The (100) facet of BaAl₄ (I4/mmm) (6.8 Å thick layer) was studied in PBEsol, where its work function equals 3.7 eV.
Fe5Co2Ni3 (P2/m) was studied in PBEsol, where its DOS within ~0.4 eV of EF equals 1.046 states/eV per atom, its DOS spin polarization near EF equals -19.97 % and its max. atomic spin moment ms equals 2.476 Bohr magnetons.
A gold dopant on a silver site (site 2 of 2) in Ag₃O₄ (P2₁/c) (doped with 8.33% gold) was studied in PBEsol, where its lattice parameter a equals 3.652 Å, its lattice constant b equals 9.134 Å, its length of lattice vector c equals 5.643 Å, its mean dopant–neighbour distance over the 4 closest atoms equals 1.995 Å and its change in cell volume per atom equals 0.528 %.
Hf₃S₅Se (Cm) was studied in PBE+D3(BJ), where its computed lowest direct bandgap equals 0.829 eV. Experimentally, Hf3S5Se (alloy, P-3m1) has a band gap of 1.73 eV (300 K, optical absorption edge).